| Compound | Symmetry | Case | Theory | Remark | ω_max(Γ) [cm-1] | measured |
|---|---|---|---|---|---|---|
| Hg₃S₂Se | R3m | - | r2SCAN meta-GGA | without LO-TO splitting | 268 | - |
| TiAlO₃ | R3̄ | - | PET-OMat-S (machine-learned potential) | without LO-TO splitting | 706 | - |
| TiSiO₄ (titanium orthosilicate) | P6₃mc | - | rigid-ion Morse (force field) | without LO-TO splitting | 1058 | - |
| VGe2 | I4/mmm | - | DFT (PBEsol) | without LO-TO splitting | 247 | - |
| HfMnAuRh | F-43m | - | PET-OMat-S (machine-learned potential) | without LO-TO splitting | 166 | - |
| ordered Ga₀.₄Al₀.₆P₀.₈As₀.₂ | Imm2 | at 2 gigapascals | DFT (PBEsol) | without LO-TO splitting | 468 | - |
| cubic diamond (carbon) | - | [111] axis strained uniaxially by -1.2% | DFT-LDA | without LO-TO splitting | 1357 | unstrained C (diamond, Fd-3m): highest zone-centre phonon 1332 cm⁻¹ (single crystal, Raman) |
| CuAlTe2 | I-42d | -3% biaxial strain in the (100) plane | HSE06 hybrid DFT | without LO-TO splitting | 333 | - |
| ZrTi₂AgN | P4/mmm | +2% [110] uniaxial strain, lateral dimensions fixed | DFT (PBEsol) | without LO-TO splitting | 605 | - |
| Ba₂TiSnO₆ | Amm2 | - | DFT (PBEsol) | without LO-TO splitting | 687 | - |
| Pt2Mo-type MoNi2 | Immm | -4.5% biaxial strain in the (001) plane | PET-OMAD-S (machine-learned potential) | without LO-TO splitting | 297 | - |
| c-boron monophosphide | - | -2.4% [001] uniaxial strain, lateral dimensions fixed | GFN1-xTB (tight binding) | without LO-TO splitting | 805 | unstrained BP (zinc blende, F-43m): highest zone-centre phonon 794 cm⁻¹ (300 K, Raman scattering) |
| Zr₂NiSi₂ | P4/mbm | - | PET-OMat-S (machine-learned potential) | without LO-TO splitting | 433 | - |
| NiS₂ (nickel disulphide) | Pnnm | - | r2SCAN meta-GGA | without LO-TO splitting | 440 | NiS2 (Pa-3): highest zone-centre phonon 490 cm⁻¹ (Raman) |
| CaMgSe₂ | P4/mmm | - | PET-OMAD-S+D3(BJ) (machine-learned potential) | without LO-TO splitting | 261 | - |
| SrLaPSe | R3m | +1.6% biaxial (0001) strain at constant perpendicular cell length | DFT (PBEsol) | without LO-TO splitting | 230 | - |
| AgSr₂LaSe₄ | P2/m | - | r2SCAN meta-GGA | without LO-TO splitting | 175 | - |
| Ba2ZnF6 | P-3m1 | +1.5% uniaxial strain along [0001] | r2SCAN meta-GGA | without LO-TO splitting | 451 | - |
| wurtzite ZnO | P63mc | +3% shear strain between [1-100] and [11-20] | DFT (PBEsol) | without LO-TO splitting | 530 | ZnO (P63mc): highest zone-centre phonon 552 cm⁻¹ (the silent B1 mode, at 10 K, by inelastic neutron scattering, on a single crystal) |
| TaW₄Ti | Cmm2 | - | EAM (force field) | without LO-TO splitting | 254 | - |
| ordered Mg₀.₂Cd₀.₄Zn₀.₄O | R3m | - | DFT (PBEsol) | without LO-TO splitting | 604 | - |
| Cs₂KNaOI₂ | Immm | +2.4% biaxial (001) strain at constant perpendicular cell length | r2SCAN meta-GGA | without LO-TO splitting | 280 | - |
| Na₄CuI₅ | Immm | - | HSE06 hybrid DFT | without LO-TO splitting | 171 | - |
| HfCo3 | Pm-3m | on the lattice of HfIr3 | PET-OMat-S (machine-learned potential) | without LO-TO splitting | 152 | - |